Task: estimate the r²SCAN+U+rVV10 result for titanous chloride (C2/c).
Answer: volume 24.2 Å³ per atom
Experiment gives TiCl3 (C2/c) a volume of 23.45 Å³/atom (diffraction).